Hf3ZrPt4Ga2Bi2 in C2 | r2SCAN+D3(BJ)-ATM | volume: 20.9 Å³/atom
TaVWSi6 in Fmm2 | PET-OMAD-S (machine-learned potential) | volume: 13.5 Å³/atom
ZrAuCuNi3 in R3m | r²SCAN | volume: 13.2 Å³/atom
Ba5Ca in P-62m | BEEF-vdW | volume: 58.7 Å³/atom
Y3Rh2In in P4/mmm | r²SCAN | volume: 22.3 Å³/atom
MgGaAs in C2 | rVV10 | volume: 23.7 Å³/atom
calcium scandate in Cmcm | r²SCAN | volume: 11.8 Å³/atom; vs experiment: CaSc2O4 (Pnma): volume = 11.80 Å³/atom (diffraction)
IrP2 in P21/c | LDA | volume: 14.9 Å³/atom
Sr2AlO4 in I4/mmm | PBEsol | volume: 12.6 Å³/atom
MgNi2Al in P4/mmm | MACE-MPA-0 (machine-learned potential) | volume: 13.0 Å³/atom
c-Zr3N4 in I-43d | TM | volume: 11.0 Å³/atom; vs experiment: volume = 10.94 Å³/atom (diffraction)
hexagonal zirconium monoxide in P-62m | HSE06 | volume: 12.7 Å³/atom; vs experiment: ZrO (Fm-3m): volume = 12.33 Å³/atom (diffraction)